Simulation summary

- GaIn$_{2}$ScO$_{6}$ [R3]: PBEsol (remark: doubtful) hole conductivity effective mass (directional harmonic mean) 1.624 m0
- CuBr (copper(I) bromide) [Fm$\bar{3}$m]: PBEsol K$_{0}$ 66 GPa; vs experiment: CuBr (F-43m): bulk modulus = 36.6 GPa (powder, high-pressure neutron diffraction)
- cubic NaTaO3 [Pm-3m]: PBE V/N 12.6 Å³/atom; vs experiment: volume = 12.15 Å³/atom (diffraction)
- Y$_{2}$GeSiO$_{7}$ [C2/m], -2% [100] uniaxial strain: PBEsol calculated minimum vertical band gap 4.400 eV
- TiSiC$_{2}$ [P3m1]: PET-MAD-S 1.6 (machine-learned potential) (remark: without LO-TO splitting) highest optical phonon frequency at Γ 873 cm-1
- TiAl$_{2}$BaO$_{6}$ [P4/mmm]: rigid-ion Morse (force field) V/N 10.7 Å³/atom
- ordered Mg$_{0.75}$Zn$_{0.25}$S [Pm$\bar{3}$m]: r2SCAN0 (remark: doubtful: the step to a band edge, which was taken from another method's bands, may not hold here) calculated energy gap 2.24 eV
- YFe2 [P63/mmc], no spin: WC DOS within ~0.4 eV of E$_{F}$ 1.700 states/eV per atom
- 6H-SiC [P63mc], -1.5% uniaxial strain along [0001]: PET-OMat-S (machine-learned potential) ΔE vs. the undeformed cell 4.065 meV/atom, applied uniaxial stress (σ > 0 for tension) -8.204 GPa
- Ti4In2CN [P-3m1], +1.5% uniaxial strain along [11-20]: PBEsol calculated energy gap 0.00 eV
- CrVLi$_{2}$O$_{4}$ [C2/m], -1.5% [001] uniaxial strain: PBE lattice parameter a 9.966 Å, unit cell dimension b 2.911 Å, lattice parameter c 4.895 Å, mass per unit volume 4.284 g/cc, mean nearest-neighbour (NN) spacing 2.022 Å, shortest O–neighbor distance in the first coordination shell 2.004 Å
- ordered Ga$_{0.5}$Al$_{0.5}$As [Cm]: MACE-MPA-0 (machine-learned potential) V/N 23.6 Å³/atom
- Mg$_{6}$S$_{3}$Te$_{2}$Se [P31m]: revPBE+D3 formation energy -1.28 eV atom⁻¹
- Ti2WMoTe8 [P-6m2], -0.8% uniaxial strain along [1-100]: optB88-vdW DOS within ~0.4 eV of E$_{F}$ 0.418 states/eV per atom
- ordered ZnS$_{0.75}$Te$_{0.25}$ [P3m1]: PBEsol+U calculated minimum vertical band gap 0.285 eV
- WZn$_{4}$O$_{7}$ [F$\bar{4}$3m]: LDA K$_{0}$ 172 GPa
- Mg$_{3}$Ca$_{3}$N$_{4}$ [P2/m]: PET-OMat-S (machine-learned potential) V/N 16.2 Å³/atom
- cubic perovskite barium metaplumbate: TPSS (remark: doubtful: it includes the strain energy of another functional's geometry) formation energy -1.77 eV atom⁻¹
- TiWO$_{4}$ [Cmmm], -0.5% (100) biaxial strain: PBEsol DOS within ~0.2 eV of E$_{F}$ 0.579 states/eV per atom, ΔE vs. the undeformed cell 0.996 meV/atom, mean in-plane stress σ$_{∥}$ (positive = tensile) -3.021 GPa
- BiSb3Se2Te4 [Imm2], at 0.5 GPa: r2SCAN DOS within ~0.2 eV of E$_{F}$ 0.547 states/eV per atom
- PtGe (platinum monogermanide) [F$\bar{4}$3m]: revPBE V/N 22.7 Å³/atom; vs experiment: PtGe (Pnma): volume = 16.14 Å³/atom (diffraction)
- ordered Si$_{0.5}$Ge$_{0.5}$ [P3m1]: PET-OMat-S (machine-learned potential) lowest zone-centre optic mode frequency (negative when imaginary) 47.04 cm-1
- Ag (silver), P = 3 GPa: rSCAN calculated energy gap 0.00 eV; vs experiment: Ag (Fm-3m) at ambient pressure: band gap = 0 eV (a metal, no gap)
- NaI (sodium iodide) [Fm$\bar{3}$m]: HSEsol calculated minimum vertical band gap 4.644 eV; vs experiment: band gap = 5.8 eV
- ordered NaTa$_{0.5}$Nb$_{0.5}$O$_{3}$ [Fm$\bar{3}$m]: PBEsol (remark: doubtful) hole conductivity effective mass (directional harmonic mean) 1.602 m0
- ordered Ga$_{0.75}$Al$_{0.25}$P [Cm]: LDA mass per unit volume 3.779 g/cc, mean nearest-neighbour (NN) spacing 2.338 Å, lattice parameter a 14.20 Å, unit cell dimension b 3.814 Å, lattice parameter c 6.601 Å, β angle of the conventional unit cell 117.7 degrees
- W$_{2}$F$_{5}$ [P4/mmm]: PBEsol formation energy -1.29 eV atom⁻¹
- Ni$_{3}$Pt$_{2}$ [I4/mmm]: PBE V/N 12.9 Å³/atom
- ReWSe$_{4}$ [P$\bar{6}$m2], P = 1 GPa: LDA V/N 18.9 Å³/atom
- Sc$_{3}$BN$_{4}$ [R$\bar{3}$m]: CHGNet 0.3.0 (machine-learned potential) V/N 9.8 Å³/atom
- NiCoFeTi [P4mm]: PBE V/N 12.3 Å³/atom
- NbP [I41md]: PBEsol V/N 15.5 Å³/atom